AgCu₃Al₂ in P3m1, no. 156 by EAM (force field) (remark: without LO-TO splitting) → highest Γ-point phonon frequency 277 cm-1
Zn₃CdBi₂P₂N₈ in P1, no. 1, same cell size and shape as Zn₃CdIn₂P₂N₈ by hybrid DFT (HSE06) → nearest-neighbor distance averaged over all atoms 1.805 Å, ⟨d_NN⟩ (Bi site, 4-fold coordination) 2.327 Å
Rh2ZnIn in P4/mmm by DFT (r2SCAN) → density ρ 10.80 g cm⁻³, nearest-neighbor distance averaged over all atoms 2.654 Å, lattice constant a 3.105 Å, c-axis length 6.155 Å, ⟨d_NN⟩ (In site, 8-fold coordination) 2.739 Å
MgCl₂ in P4₂/mnm, no. 136 by hybrid DFT (HSE06) → theoretical VBM–CBM gap 6.08 eV [experiment: MgCl2 (R-3m): band gap = 9.2 eV]
Si₅C in P6̄m2, no. 187 by AM05 → density of electronic states g(E) within roughly 0.4 eV on either side of the Fermi level 0.137 states/eV per atom
MoZr₂Se₃Te₃ in Cm, no. 8 by r2SCAN+rVV10 (remark: not the ground state) → density of electronic states g(E) within roughly 0.2 eV on either side of the Fermi level 0.331 states/eV per atom, DOS spin polarization near E_F 60.33 %, highest spin moment of any atom 1.915 μB
K₃Nb₂BiO₉ in P3̄m1, no. 164 by hybrid DFT (HSE06) → atomic volume 13.1 Å3/atom
ZrIn₂Al in I4/mmm, no. 139 by DFT (PBEsol) → formation energy -0.33 eV atom⁻¹
InAl₃P₃As in P3m1, no. 156 by hybrid DFT (HSE06) → theoretical VBM–CBM gap 2.12 eV
In₅Al₂As₅P₂ in R3m, no. 160 by DFT (PBEsol) (remark: doubtful) → lattice thermal conductivity parallel to c (300 K) 10.05 W/mK
TiNiGa in P6̄2m, no. 189 by DFT (r2SCAN) → atomic volume 13.6 Å3/atom [experiment: volume = 14.08 Å³/atom (diffraction)]
Hf₂TiRu₃Al₆ in Imm2, no. 44 by DFT (PBEsol) → atomic volume 15.1 Å3/atom
B₄P₂AsSb in P4̄m2, no. 115 by HISS → CBM effective mass 0.30 m0
ScZn₂NiB in P4/mmm, no. 123 by DFT (r2SCAN) → formation energy -0.07 eV atom⁻¹
SrHfPdAs2 in I-4m2 by hybrid DFT (HSE06) → atomic volume 23.0 Å3/atom
MgIr₂Ga in Fm3̄m, no. 225 by PET-OMat-S (machine-learned potential) (remark: without LO-TO splitting) → highest Γ-point phonon frequency 335 cm-1